DFT results

[DFT-PBEsol] GaAl2PSb2 (P3m1, trigonal): lowest zone-center optical phonon frequency (negative if imaginary) = 41.85 cm-1
[DFT-PBEsol] WRhCo2 (P4/mmm, tetragonal), using the TaRhCo2 cell parameters: net spin moment = 0.16 μB/atom
[DFT (r2SCAN)] In2GaN3 (P-3m1, trigonal), using the Sc2GaN3 cell parameters: CBM effective mass = 0.26 m_0
[DFT (r2SCAN)] CuAl2-type AgIn2: enthalpy of formation = -0.04 eV atom⁻¹
[DFT-PBEsol] GaAlN2 (P4/mmm), at 10 GPa: atomic volume = 8.6 Å3/atom
[DFT-PBEsol] rock-salt potassium fluoride: atomic volume = 18.7 Å3/atom [lab value: volume 19.11 Å³/atom (diffraction)]
[GW (G0W0@PBE)] CuAu-ordered In0.5Ga0.5P, (001) biaxial strain, ε = +1%: theoretical smallest valence-to-conduction band gap at the same k-point = 1.565 eV [lab value: unstrained In0.5Ga0.5P (alloy, F-43m): band gap 1.9 eV (295 K)]
[DFT-PBE] ordered Ga0.5Al0.5P0.5Sb0.5 (P3m1, trigonal) (remark: doubtful: the gap is so narrow that the bands may be inverted): orientationally averaged effective hole mass (harmonic average) = 0.167 m_0
[DFT (r2SCAN)] HfTiO4 (I41/amd), on the lattice of HfSiO4: mean nearest-neighbor separation = 1.783 Å, average nearest-neighbor distance at the 4-coordinate Ti site = 1.737 Å
[DFT (LDA)] IrPtSi2 (P4/mmm), on the lattice of IrPtAl2: electronic density of states near the Fermi level (within about 0.2 eV) = 0.688 states/eV per atom, average electron speed at the Fermi level = 5.347 10⁵ m/s
[DFT (LDA)] rock-salt calcium monoselenide (Fm-3m, cubic): Hill-averaged Poisson ratio = 0.230, isotropic aggregate VP = 5.152 km s⁻¹, shear sound speed (polycrystalline) = 3.050 km s⁻¹, elastic Debye temperature θD = 347.4 K
[DFT-PBEsol] rock-salt lead monoselenide, +2.4% uniaxial strain parallel to [001]: ρ_calc = 8.194 g/cm3, mean nearest-neighbor separation = 3.046 Å, minimum first-shell coordination distance d_min of Pb = 3.046 Å, longest Pb bond length in the first coordination shell = 3.125 Å, average strain perpendicular to the loading direction = -0.185 % [lab value: unstrained PbSe (NaCl type, Fm-3m): density 8.274 g/cm³ (300 K)]
[DFT-PBEsol] hexagonal lanthanum sesquioxide, at 5 gigapascals: volumetric strain = -3.891 %
[DFT-PBEsol] HfGeO4 (Cmmm): ρ_calc = 7.983 g/cm3, mean nearest-neighbor separation = 1.937 Å, a = 6.500 Å, unit cell dimension b = 6.627 Å, c = 3.043 Å
[AM05] B2 ScRu: elastic constant C44 = 48.41 GPa, direction-averaged Drude plasma frequency = 7.543 eV, (ρλ)_avg over directions = 6.212 10⁻¹⁶ Ω m², Hill-averaged Poisson ratio = 0.336, isotropic aggregate VP = 5.508 km s⁻¹, shear sound speed (polycrystalline) = 2.740 km s⁻¹
[DFT-PBEsol] Sc2GaN3 (P-3m1, trigonal): GH = 118.2 GPa, isotropic Young's modulus in the Voigt–Reuss–Hill (VRH) scheme = 300.0 GPa, elastic constant C11 = 424.0 GPa, elastic constant C12 = 132.5 GPa, elastic constant C13 = 102.1 GPa